Calculated properties

LaCuP (I4<sub>1</sub>md); r2SCAN+SOC; volume: 20 Å³/atom
SrCd<sub>2</sub>N<sub>2</sub> (P-3m1); r2SCAN+rVV10; volume: 16 Å³/atom
NiSn<sub>4</sub> (Fmmm); r2SCAN; volume: 24 Å³/atom
Sn<sub>2</sub>TaSe<sub>4</sub>Te<sub>2</sub> (C2/m); r2SCAN+D3(BJ); volume: 28 Å³/atom
ferruccite (NaBF4) (Cmcm), at 4.5 GPa; PBEsol; volume: 11 Å³/atom [experiment: NaBF4 (Cmcm) at ambient pressure: volume 12.11 Å³/atom (diffraction)]
LiHg<sub>2</sub>AlSe<sub>4</sub> (I-4), +2% biaxial strain in the (110) plane; r2SCAN; volume: 27 Å³/atom
Al<sub>2</sub>TaC<sub>3</sub> (P-3m1); PBEsol; volume: 10 Å³/atom
HfSnGe<sub>2</sub>O<sub>8</sub> (P2/m); PET-OMat-S (machine-learned potential); volume: 11 Å³/atom
MoSi<sub>2</sub>C<sub>3</sub> (P6<sub>3</sub>mc); HSE12+SOC; volume: 11 Å³/atom
PbSnSSe (R-3m), -2% biaxial strain in the (0001) plane; HSE06; volume: 26 Å³/atom
dicobalt silicide (Fm-3m); LDA; volume: 12 Å³/atom [experiment: Co2Si (Pnma): volume 10.89 Å³/atom (diffraction)]
BeCd<sub>2</sub>Zn<sub>3</sub>Te<sub>6</sub> (P3m1); PET-OMat-S (machine-learned potential); volume: 31 Å³/atom
Fe<sub>7</sub>Ga (I4/mmm), +3% biaxial strain in the (110) plane; MACE-MPA-0 (machine-learned potential); volume: 12 Å³/atom
Ca<sub>3</sub>As<sub>2</sub>P (P-62m), +0.75% uniaxial strain along [0001]; HSE06; volume: 26 Å³/atom
SrMg<sub>2</sub>In<sub>2</sub> (I4/mmm); optB86b-vdW; volume: 28 Å³/atom
Hf<sub>2</sub>Zr<sub>2</sub>CN<sub>3</sub> (P-3m1); HSE03; volume: 12 Å³/atom